r2SCAN gives PdNi$_{2}$In (P4/mmm, tetragonal) (-1% (001) biaxial strain) a lattice parameter along the a axis of 3.806 Å, a cell length c of 3.811 Å, a ρ$_{calc}$ of 10.19 g/cm^3, an avg. NN distance r$_{NN}$ of 2.691 Å, a shortest bond length from In to its first coordination sphere of 2.691 Å and a first-shell In bond distance (max.) of 2.693 Å.

PBEsol predicts that MgHgSi$_{2}$As$_{4}$ (Ama2, orthorhombic) has an energy relative to the I-4 ordering of 85.30 meV per atom.

PBEsol predicts that Mg$_{2}$ZnO$_{3}$ (I4/mmm, tetragonal) (+0.5% (100) biaxial strain) (remark: without LO-TO splitting) has a highest-frequency Γ mode without LO–TO splitting of 552 cm-1.

GFN1-xTB (tight binding) gives MgCuAgI4 (Aem2) a volume of 34.7 A^3/atom.

LDA gives C$_{10}$H$_{8}$Br$_{2}$I$_{2}$N$_{2}$Pd (P-1, triclinic) (remark: doubtful: it includes the strain energy of another functional's geometry) a formation energy per atom of -0.11 eV per atom.

PBEsol+DMFT predicts that HfPd$_{8}$ (I4/mmm, tetragonal) (+2% uniaxial deformation along [001]) has a largest paramagnetic-state d-shell local moment at long times of 0.042 μB, a max. d-shell μ$_{inst}$ of 0.700 μB and a quasiparticle mass renormalization of 1.079.

LDA predicts that Bi$_{6}$O$_{8}$S (R-3, rhombohedral) (under an applied pressure of 7.5 GPa) has a calculated VBM–CBM gap of 1.56 eV.

BLYP gives Mg2Ge3ZnS6 (P2/m) (on the lattice of Mg2Cd3ZnS6) a DOS near E$_{F}$ (about ±0.4 eV) of 0.049 states/eV per atom.

PBEsol predicts that Ba$_{3}$Nb$_{2}$SnO$_{9}$ (P-3m1, trigonal) (+2% (10-10) biaxial strain) has a volume of 14.1 A^3/atom.

r²SCAN+D3(BJ) predicts that C16H15 (P-1) (at 0.5 GPa) has a volume of 8.3 A^3/atom.

PBEsol predicts that SnZn$_{7}$S$_{7}$Se (P3m1, trigonal) (remark: doubtful: the gap is so narrow that the bands may be inverted) has a direction-averaged hole mass m$_{h}$ (harmonic mean) of 0.569 m_0.

r2SCAN predicts that NbW$_{2}$Al (I4/mmm, tetragonal) has a lattice parameter along the a axis of 4.501 Å, a cell length c of 6.323 Å, a ρ$_{calc}$ of 12.64 g/cm^3 and an avg. NN distance r$_{NN}$ of 2.750 Å.

r2SCAN gives CdPbAs$_{2}$ (I-42d, tetragonal) a Hill shear modulus of 20.91 GPa, an E$_{Hill}$ of 54.90 GPa, an elastic tensor component C$_{11}$ of 65.75 GPa, an elastic tensor component C$_{12}$ of 40.53 GPa, an elastic tensor component C$_{13}$ of 40.08 GPa and an elastic tensor component C$_{33}$ of 66.72 GPa.

BEEF-vdW predicts that KNiAu$_{3}$C$_{6}$N$_{6}$ (P312, trigonal) has a volume of 19.8 A^3/atom.

r2SCAN predicts that MgZnSn$_{2}$O$_{6}$ (R3, rhombohedral) has a formation energy per atom of -2.07 eV per atom.

SevenNet-l3i5 (machine-learned potential) gives NiAgBi$_{4}$ (P4/mmm, tetragonal) a formation energy per atom of 0.03 eV per atom.

r2SCAN gives Ir$_{4}$Ni$_{5}$Pt (Amm2, orthorhombic) (remark: doubtful) a volume of 12.6 A^3/atom.

mBEEF predicts that TiVMo$_{2}$O$_{6}$ (R3, rhombohedral) (+2% uniaxial deformation along [0001]) (remark: doubtful) has a magnetization M of 0.31 μ_B/atom.

PBEsol predicts that Pd$_{7}$LiCu$_{4}$ (Pmm2, orthorhombic) has a volume of 13.4 A^3/atom.

HSE06 predicts that Pt$_{5}$AlGe (P4/mmm, tetragonal) has a B$_{0}$ of 225 GPa.

LDA predicts that WAlSe$_{4}$ (C2/m, monoclinic) has a formation energy per atom of -0.48 eV per atom.

rev-vdW-DF2 predicts that ordered Ta$_{0.625}$Nb$_{0.375}$ (Im-3m, cubic) has a softest optical mode frequency at q = 0 (negative if unstable) of 98.07 cm-1.

PET-OMAD-S (machine-learned potential) gives NaCl (biaxially strained by +2.25% in the (110) plane, cell otherwise fixed) a strain-induced change in total energy of 4.038 meV per atom and an average in-plane stress (tensile positive) of 1.233 GPa.

rev-vdW-DF2 predicts that Ti2S3Se (C2/m) has a ρ$_{calc}$ of 3.854 g/cm^3, an avg. NN distance r$_{NN}$ of 2.426 Å, a lattice parameter along the a axis of 12.98 Å, a b of 3.412 Å, a cell length c of 11.84 Å and a lattice parameter β (conventional cell) of 117.0 deg.

PET-OMAD-S (machine-learned potential) gives RbNiO6I (P312) (on the lattice of KNiO6I) a Hill shear modulus of 34.09 GPa, an E$_{Hill}$ of 88.65 GPa, an elastic tensor component C$_{11}$ of 175.8 GPa, an elastic tensor component C$_{12}$ of 77.40 GPa, an elastic tensor component C$_{13}$ of 38.73 GPa and an elastic tensor component C$_{33}$ of 77.64 GPa.

optB88-vdW gives Ti3S3Se2Te (P3m1) (remark: doubtful: it includes the strain energy of another functional's geometry) a formation energy per atom of -1.38 eV per atom.

rVV10 predicts that C18H12 (C2/c) has a volume of 9.2 A^3/atom. Measurements on it find a volume of 9.49 Å³/atom (125 K, diffraction).

PET-OMat-S (machine-learned potential) gives ordered Cr$_{2}$Al$_{0.5}$Ga$_{0.5}$ (Cmmm, orthorhombic) a B$_{0}$ of 133 GPa.

PBEsol gives Ir3Co13 (Cmm2) a ρ$_{calc}$ of 12.52 g/cm^3, an avg. NN distance r$_{NN}$ of 2.450 Å, a lattice parameter along the a axis of 5.099 Å, a b of 8.077 Å, a cell length c of 8.649 Å and an average of the 12 shortest interatomic distances from the Ir site of 2.548 Å.

r²SCAN+rVV10 gives GeBi$_{2}$Sb$_{2}$Te$_{7}$ (P-3m1, trigonal) a formation energy per atom of -0.17 eV per atom.

PBEsol predicts that SiPtGe (Pnma, orthorhombic) (using the SiCoGe cell parameters) has a DOS near E$_{F}$ (about ±0.4 eV) of 0.226 states/eV per atom.

LDA predicts that sodium scandium chromium selenide (Na2ScCrSe4) (P2/m) (spins up-up-down) has a maximum spin magnetic moment on a single atom of 2.776 μB and a ΔE relative to the FM-initialised state of 7.098 meV per Cr atom.